compound & symmetry & system & lab value & method & calculated band gap [eV] \\
\hline
orthorhombic MgZn₂O₃ & Imm2 & (0 1 0) surface plane, 9.8 Å thick film & MgZn2O3 (alloy, P63mc): band gap = 3.99 eV (film, optical transmission) & HSE06 & 3.3 \\
hexagonal ThCd₃ & P6₃/mmc & - & - & optB86b-vdW & 0.0 \\
trigonal MoSSe & P3̄m1 & ultrathin sheet, 2-layer & MoSSe (Janus 1H monolayer, P3m1): optical gap = 1.75 eV (monolayer, 77 K, photoluminescence) & HSE03 & 1.6 \\
wurtzite BeSe & P63mc & (11-20) surface, 14.6 Å film & bulk BeSe (adamantine, F-43m): band gap = 4.3 eV (300 K) & HSE03 & 3.8 \\